With SevenNet-l3i5 (machine-learned potential), we obtain for RuNiSi4 (space group R-3m) (remark: without LO-TO splitting) a highest phonon wavenumber at q = 0 (without LO–TO splitting) of 307 cm^-1.
Calculations on Nb2CN (space group R-3m) with GGA-PBE (remark: without LO-TO splitting) yield a highest phonon wavenumber at q = 0 (without LO–TO splitting) of 671 cm^-1.
With GGA-PBEsol, we obtain for ordered AlP0.5As0.5 (space group P3m1) (-2.4% uniaxial strain along [0001]) (remark: without LO-TO splitting) a highest phonon wavenumber at q = 0 (without LO–TO splitting) of 426 cm^-1.
With PBE+D3(BJ), we obtain for wurtzite InSb (space group P63mc) (+2.25% shear strain between [0001] and [11-20]) (remark: without LO-TO splitting) a highest phonon wavenumber at q = 0 (without LO–TO splitting) of 177 cm^-1. Experiment gives unstrained InSb (F-43m) a highest zone-centre phonon of 184.8 cm⁻¹.
With GGA-PBEsol, we obtain for BaSeO3 (space group P21/m) (remark: without LO-TO splitting) a highest phonon wavenumber at q = 0 (without LO–TO splitting) of 781 cm^-1.
Calculations on ordered Zn0.5Hg0.5S (space group P-4m2) (+0.75% uniaxial strain along [100]) with Stillinger-Weber (force field) (remark: without LO-TO splitting) yield a highest phonon wavenumber at q = 0 (without LO–TO splitting) of 441 cm^-1.
Calculations on a free-standing 2D crystal of Sb2SeTe2 with PET-OMat-S (machine-learned potential) (remark: without LO-TO splitting) yield a highest phonon wavenumber at q = 0 (without LO–TO splitting) of 187 cm^-1.
With GGA-PBEsol, we obtain for GeTiO4 (space group Cmmm) (remark: without LO-TO splitting) a highest phonon wavenumber at q = 0 (without LO–TO splitting) of 799 cm^-1.
With MACE-MPA-0 (machine-learned potential), we obtain for Fe7IrMnNi5 (space group P4mm) (remark: without LO-TO splitting) a highest phonon wavenumber at q = 0 (without LO–TO splitting) of 248 cm^-1.
With r²SCAN, we obtain for ZnTe (space group P6422) (+2.25% biaxial strain in the (0001) plane) (remark: without LO-TO splitting) a highest phonon wavenumber at q = 0 (without LO–TO splitting) of 183 cm^-1. In experiments on unstrained ZnTe (zinc blende, F-43m), the highest zone-centre phonon is 177 cm⁻¹ (single crystal, 300 K, off-resonance Raman).
With r²SCAN, we obtain for HfSe2 (space group P21/c) (+1% biaxial strain in the (100) plane) (remark: without LO-TO splitting) a highest phonon wavenumber at q = 0 (without LO–TO splitting) of 241 cm^-1.
Calculations on Cd2Hg6S5Se3 (space group P3m1) with Stillinger-Weber (force field) (remark: without LO-TO splitting) yield a highest phonon wavenumber at q = 0 (without LO–TO splitting) of 358 cm^-1.
With PET-OMat-S (machine-learned potential), we obtain for rutile GeO2 (space group P42/mnm) (+1.12% shear strain between [110] and [001]) (remark: without LO-TO splitting) a highest phonon wavenumber at q = 0 (without LO–TO splitting) of 781 cm^-1. Measurements on unstrained GeO2 (rutile, P42/mnm) find a highest zone-centre phonon of 870 cm⁻¹ (single crystal, B2g, Raman).
Calculations on Fe2RuBiO6 (space group R3) with MACE-MPA-0 (machine-learned potential) (remark: without LO-TO splitting) yield a highest phonon wavenumber at q = 0 (without LO–TO splitting) of 529 cm^-1.
Calculations on ZrGeO4 (space group I-4m2) with rigid-ion Morse (force field) (remark: doubtful: it relaxed to a cell whose proportions differ from the given one's by over 8%; without LO-TO splitting) yield a highest phonon wavenumber at q = 0 (without LO–TO splitting) of 981 cm^-1. Experiment gives ZrGeO4 (I41/a) a highest zone-centre phonon of 802 cm⁻¹ (powder, Raman spectroscopy).
Calculations on fluorite-type NiSi2 with GFN1-xTB (tight binding) (remark: without LO-TO splitting) yield a highest phonon wavenumber at q = 0 (without LO–TO splitting) of 185 cm^-1.
With SevenNet-l3i5 (machine-learned potential), we obtain for TaNS (space group C2/m) (remark: doubtful: it relaxed to a cell whose proportions differ from the given one's by over 8%; without LO-TO splitting) a highest phonon wavenumber at q = 0 (without LO–TO splitting) of 789 cm^-1.
With GGA-PBEsol, we obtain for cubic Laves phase Cu2Mg (at 20 GPa) (remark: without LO-TO splitting) a highest phonon wavenumber at q = 0 (without LO–TO splitting) of 413 cm^-1.
Calculations on HfSSe (space group P3m1) (-1% biaxial strain in the (0001) plane) with MACE-MPA-0+D3(BJ) (machine-learned potential) (remark: without LO-TO splitting) yield a highest phonon wavenumber at q = 0 (without LO–TO splitting) of 315 cm^-1.
With GGA-PBE, we obtain for WGe2 (space group I4/mmm) (+0.5% biaxial strain in the (100) plane) (remark: without LO-TO splitting) a highest phonon wavenumber at q = 0 (without LO–TO splitting) of 256 cm^-1.
With GGA-PBE, we obtain for Ag (space group P6/mmm) (remark: without LO-TO splitting) a highest phonon wavenumber at q = 0 (without LO–TO splitting) of 161 cm^-1.
Calculations on AgHf2 (space group I4/mmm) (at 1.5 GPa) with GGA-PBEsol (remark: without LO-TO splitting) yield a highest phonon wavenumber at q = 0 (without LO–TO splitting) of 164 cm^-1.
Calculations on ordered Cd0.5Zn0.5S0.5Se0.5 (space group P3m1) (-1.5% biaxial strain in the (0001) plane) with PET-OMat-S (machine-learned potential) (remark: without LO-TO splitting) yield a highest phonon wavenumber at q = 0 (without LO–TO splitting) of 262 cm^-1.
Calculations on graphite (C) (space group P63/mmc) (-2.4% biaxial strain in the (0001) plane) with DFT-LDA (remark: without LO-TO splitting) yield a highest phonon wavenumber at q = 0 (without LO–TO splitting) of 1759 cm^-1. In experiments on unstrained C (hexagonal graphite, P63/mmc), the highest zone-centre phonon is 1588 cm⁻¹ (298 K, E1u mode, infrared-active, infrared reflectance).
Calculations on a free-standing 2D crystal of ZrS2 (-1.5% biaxial strain in its plane) with r²SCAN (remark: without LO-TO splitting) yield a highest phonon wavenumber at q = 0 (without LO–TO splitting) of 360 cm^-1.
Calculations on 2H-SiC (space group P63mc) (+1.5% biaxial strain in the (0001) plane) with GGA-PBE (remark: without LO-TO splitting) yield a highest phonon wavenumber at q = 0 (without LO–TO splitting) of 801 cm^-1. In the lab, unstrained SiC (3-layer polytype, F-43m) shows a highest zone-centre phonon of 795 cm⁻¹ (Raman).
With GGA-PBEsol, we obtain for InBNP (space group P3m1) (-2.4% biaxial strain in the (0001) plane) (remark: without LO-TO splitting) a highest phonon wavenumber at q = 0 (without LO–TO splitting) of 947 cm^-1.
With MACE-MPA-0 (machine-learned potential), we obtain for Pb2SnTiO6 (space group P4mm) (remark: without LO-TO splitting) a highest phonon wavenumber at q = 0 (without LO–TO splitting) of 713 cm^-1.
With PET-OMAD-S (machine-learned potential), we obtain for Mg2Sb (space group I4/mmm) (remark: without LO-TO splitting) a highest phonon wavenumber at q = 0 (without LO–TO splitting) of 263 cm^-1.
With SevenNet-0 (machine-learned potential), we obtain for TiSiO4 (space group P-421m) (remark: without LO-TO splitting) a highest phonon wavenumber at q = 0 (without LO–TO splitting) of 852 cm^-1.
With DFT-LDA, we obtain for Si2CGe (space group I-42d) (remark: without LO-TO splitting) a highest phonon wavenumber at q = 0 (without LO–TO splitting) of 713 cm^-1.
With SevenNet-l3i5 (machine-learned potential), we obtain for GaScO3 (space group C2/m) (remark: without LO-TO splitting) a highest phonon wavenumber at q = 0 (without LO–TO splitting) of 692 cm^-1.